Task: estimate the r2SCAN+D3(BJ) result for NbI5 (P-1) (at 4 GPa).
Answer: atomic volume 32.8 Å³/atom
Experiment gives NbI5 (P-1) at ambient pressure a volume of 37.95 Å³/atom (diffraction).

Q: What does vdW-DF3-opt2 give for CdTeSe2 (C2/m)?
A: The atomic volume is 26.4 Å³/atom.

Task: estimate the r2SCAN result for AlRu4Ti5 (P4/mmm).
Answer: atomic volume 14.7 Å³/atom

Task: estimate the PBEsol result for Li2CN2 (lithium carbodiimide) (I4/mmm) ((001) in-plane biaxial strain of -1%).
Answer: atomic volume 11.5 Å³/atom
Experiment gives unstrained Li2CN2 (I4/mmm) a volume of 11.78 Å³/atom (diffraction).

Task: estimate the PBEsol result for TaPb2ScO6 (P4/mmm).
Answer: atomic volume 13.3 Å³/atom

Task: estimate the HSE06 result for LaCaSrBaTe4 (P2/m).
Answer: atomic volume 36.3 Å³/atom

Task: estimate the r2SCAN result for Mo2V3 (R-3m) (uniaxially strained by +1.5% along [11-20]).
Answer: atomic volume 14.2 Å³/atom

Q: What does rigid-ion Morse (force field) give for CaSrO2 (P-3m1) (P-3m1-type order, 38% pairs of dissimilar atoms)?
A: The atomic volume is 15.3 Å³/atom.

Task: estimate the r2SCAN+D3(BJ) result for C3H5N9 (P-1).
Answer: atomic volume 9.6 Å³/atom
When C3H5N9 (P-1) is measured, the volume is 9.92 Å³/atom (150 K, diffraction).

Task: estimate the rev-vdW-DF2 result for CdI2-type MgI2 (P-3m1).
Answer: atomic volume 34.2 Å³/atom
Experimentally, it has a volume of 34.18 Å³/atom (150 K, diffraction).

Q: What does r2SCAN+rVV10 give for C4H16Cl4FeN2 (P21/c) (at 1 GPa)?
A: The atomic volume is 10.3 Å³/atom.
In the lab, C4H16Cl4FeN2 (P21/c) at ambient pressure shows a volume of 11.92 Å³/atom (173 K, diffraction).

Q: What does r2SCAN+D3(BJ) give for AlBrI2 (P-1) (pressure: 4 GPa)?
A: The atomic volume is 31.1 Å³/atom.

Q: What does r2SCAN give for Cu2Ti (Cmcm)?
A: The atomic volume is 13.3 Å³/atom.

Q: What does PET-MAD-S 1.6 (machine-learned potential) give for Ga6AlP6Sb (R3m)?
A: The atomic volume is 21.4 Å³/atom.

Task: estimate the r2SCAN result for Ba3EuTi4O10 (I4/mmm).
Answer: atomic volume 14.1 Å³/atom

Task: estimate the SevenNet-l3i5 (machine-learned potential) result for ZrSeS (P-4m2).
Answer: atomic volume 25.4 Å³/atom

Q: What does PBEsol give for CaBAsO5 (P3121)?
A: The atomic volume is 11.5 Å³/atom.

Q: What does rVV10 give for Nb2PdS6 (C2/m) (pressure: 0.5 GPa)?
A: The atomic volume is 19.7 Å³/atom.

Q: What does PBEsol give for rutile zinc difluoride (P42/mnm)?
A: The atomic volume is 11.6 Å³/atom.
In the lab, it shows a volume of 11.56 Å³/atom (293 K, diffraction).

Q: What does PET-OMat-S (machine-learned potential) give for AlMo4GeC2 (P-6m2) ((10-10) in-plane biaxial strain of +2.4%)?
A: The atomic volume is 13.8 Å³/atom.

Q: What does r2SCAN give for K2O (P42/mnm)?
A: The atomic volume is 25.7 Å³/atom.
Measurements on K2O (Fm-3m) find a volume of 22.22 Å³/atom (diffraction).

Task: estimate the MACE-MPA-0 (machine-learned potential) result for NiMoNb2 (P4/mmm).
Answer: atomic volume 15.7 Å³/atom

Task: estimate the PBEsol result for MnBO3 (R-3c).
Answer: atomic volume 8.9 Å³/atom

Q: What does PBEsol+D3(BJ) give for AgNCO (P21/m) (pressure: 4.5 GPa)?
A: The atomic volume is 11.8 Å³/atom.
As measured, AgNCO (P21/m) at ambient pressure has a volume of 14.89 Å³/atom (diffraction).

Q: What does PET-OMAD-S (machine-learned potential) give for Al5NP2As2 (R3m)?
A: The atomic volume is 19.2 Å³/atom.

Q: What does SevenNet-0 (machine-learned potential) give for Au3NbTe4 (Imm2)?
A: The atomic volume is 30.1 Å³/atom.

Task: estimate the r2SCAN result for Rh2ScLaTe2 (P-4m2).
Answer: atomic volume 23.2 Å³/atom

Task: estimate the HSE06 result for Fe3Sn (P63/mmc) (+1% biaxial strain in the (10-10) plane) (remark: doubtful: the cells may differ in a second way, such as a distortion that only some of them made, so their differences needn't come from the stated change).
Answer: atomic volume 14.9 Å³/atom
Measurements on unstrained Fe3Sn (P63/mmc) find a volume of 13.98 Å³/atom (diffraction).

Q: What does r2SCAN give for SnOsTaLi (F-43m)?
A: The atomic volume is 15.8 Å³/atom.

Q: What does r2SCAN+D3(BJ)-ATM give for In3Y6O2 (I4/mmm) ((001) in-plane biaxial strain of +0.8%)?
A: The atomic volume is 24.6 Å³/atom.

Q: What does SCAN+rVV10 give for B3AlP3As (Pmm2)?
A: The atomic volume is 14.0 Å³/atom.

Q: What does HSE06+D3(BJ) give for C6H9InF3NO (P21/c)?
A: The atomic volume is 10.3 Å³/atom.